Crystal  Symmetry  Case  measured  Functional  Remark  Maximum zone-center phonon frequency (no LO-TO splitting) [cm-1]
YScCuNi  F-43m  -  -  SevenNet-l3i5 (machine-learned potential)  without LO-TO splitting  204
MgBaAsF  P4/nmm  on the lattice of BaMgPF  -  GGA-PBEsol  without LO-TO splitting  330
AuBi  Cmcm  -  -  BEEF-vdW  without LO-TO splitting  131
In₄N₃P  Pm  -  -  PET-MAD-S 1.6+D3(BJ) (machine-learned potential)  without LO-TO splitting  554
lithium copper titanium sulfide LiCu₃TiS₄  P4̄3m  -  -  HSE  without LO-TO splitting  442
magnesium palladium antimonide Mg₂Pd₃Sb  P3̄m1  -  -  HSE  without LO-TO splitting  256
Na₂GeTeO₆  R3̄  -  -  GGA-PBEsol  without LO-TO splitting  781
fluorite-type CrO₂  Fm3̄m  -  CrO2 (P42/mnm): highest zone-centre phonon = 682 cm⁻¹ (polarized Raman spectroscopy)  LDA  without LO-TO splitting  630
TaNiGa intermetallic  F4̄3m  +1% biaxial strain in the (001) plane  -  HSE  without LO-TO splitting  270
K2CdGeTe4  I-4  -  -  LDA  without LO-TO splitting  225
BaSrAg4Ge2Si2  Amm2  +3% biaxial strain in the (001) plane  -  r²SCAN  without LO-TO splitting  312
Al₂ZnNiIr₂Zr₃  Amm2  -  -  MACE-MPA-0 (machine-learned potential)  without LO-TO splitting  278